Simulation summary

According to DFT-PBEsol, H2CdGeO4 in Pm ((001) plane strained biaxially by -2%) has an average electron effective mass of 0.26 m0. According to DFT-PBEsol, InGaSeTe in Ima2 ((001) plane strained biaxially by -1.2%) has a strain energy per atom of 1.611 meV per atom and an average in-plane stress (tensile positive) of -0.759 GPa. At the rev-vdW-DF2 level, MgGe2Sn3O6 in P4mm shows a harmonic mean of the directional hole effective masses of 1.405 m0. According to PBE0@PBE, SiO2 in P6222 (-0.5% biaxial strain in the (0001) plane) has a calculated Eg (direct) of 8.381 eV. Experimentally, unstrained SiO2 (P42/mnm) has an optical gap of 8.75 eV (single crystal, 290 K, optical absorption threshold). According to DFT (LDA), Cd3F2Br2Cl2 in Fmmm has an average electron effective mass of 0.28 m0. According to MACE-MPA-0 (machine-learned potential), In3P2As in Imm2 has a G_Hill of 26.15 GPa, an E_VRH of 69.02 GPa, a ν (Hill average) of 0.320, an empirical Vickers hardness estimate of 3.948 GPa, a longitudinal acoustic velocity (polycrystalline average) of 4.521 km s⁻¹ and a vt (polycrystal) of 2.326 km s⁻¹. At the DFT-PBE level, MgF2 in Pnma shows a lowest zone-centre optic mode frequency (negative when imaginary) of -100.2 cm-1. According to WC, Pd in Cmcm has a calculated VBM–CBM gap of 0.00 eV. As measured, Pd (phase not stated) has a band gap of 0 eV (a metal, no gap). According to DFT (LDA), Ag2Cu2PF in P4mm (pressure: 15 GPa) has an average DOS within approximately ±0.2 eV of the Fermi level of 0.249 states/eV per atom. According to DFT-PBEsol, TaWO5 in Amm2 has an E_form of -2.47 eV atom⁻¹. At the DFT-PBEsol level, InGaNAs in P3m1 ((0001) plane strained biaxially by +1.6%) shows a unit-cell edge length a of 3.664 Å, a lattice parameter c of 6.533 Å, a density of 5.980 g/cc, a mean nearest-neighbour distance of 2.248 Å, a min. In–1NN distance of 2.162 Å and a longest center-to-vertex distance in the In coordination polyhedron of 2.162 Å. At the DFT (LDA) level, WMo in Cmmm ((100) plane strained biaxially by +1.6%) shows a lowest zone-centre optic mode frequency (negative when imaginary) of 141.0 cm-1. According to DFT-PBE, SnZrO3 in R3m ((0001) plane strained biaxially by +0.5%) has a calculated VBM–CBM gap of 2.76 eV. According to revPBE, La2AgGe3Si3 in Amm2 has an E_form of -0.29 eV atom⁻¹. At the PET-OMat-S (machine-learned potential) level, PtPd2NiSi4 in Pm (+1.5% biaxial strain in the (001) plane) shows a strain energy per atom of 3.860 meV per atom and an average in-plane stress (tensile positive) of 3.001 GPa. According to revTPSS, β-MoGe2 in I4/mmm (-1% biaxial strain in the (001) plane) has an average DOS within approximately ±0.2 eV of the Fermi level of 0.227 states/eV per atom and an avg. Fermi velocity vF of 4.110 10⁵ m/s. According to HSEsol, MnTe in P63/mmc (+2% [11-20] uniaxial strain, lateral dimensions fixed) (remark: not the ground state) has a largest atomic spin magnetic moment of 4.282 μB. Measurements on MnTe (P63/mmc) find an ordered moment of 4.62 μB (for Mn, at 2 K, by neutron diffraction, on a single crystal). According to DFT-PBEsol, B20 RuGe ((001) plane strained biaxially by +3%) has a volume of 14.5 Å³ per atom. According to SevenNet-l3i5 (machine-learned potential), Fe5CdO8 in F-43m has a G_Hill of 40.70 GPa, an E_VRH of 111.8 GPa, a C11 of 175.0 GPa, a C12 of 133.1 GPa, a C44 of 63.34 GPa and a ν (Hill average) of 0.373. According to DFT-PBE, cubic NaTaO3 in Pm-3m has a volume of 12.6 Å³ per atom. Measurements on it find a volume of 12.15 Å³/atom (diffraction). According to GW (G0W0@PBE), Hf3SiO8 in C2/m has a calculated Eg (direct) of 4.326 eV. According to DFT-PBEsol, antifluorite Li2Te in Fm-3m (pressure: 6 GPa) has a lowest zone-centre optic mode frequency (negative when imaginary) of 339.4 cm-1, a direction-averaged optical dielectric constant of 5.349, a direction-averaged n(0) of 2.313 and a birefringence (ne − no) of 0.000. At the PW91 level, BVC2 in P3m1 shows an average DOS within approximately ±0.2 eV of the Fermi level of 0.347 states/eV per atom. At the DFT-PBEsol level, CsLaNF in R3m (-1.5% axial strain in the [11-20] direction) shows a calculated Eg (direct) of 1.445 eV.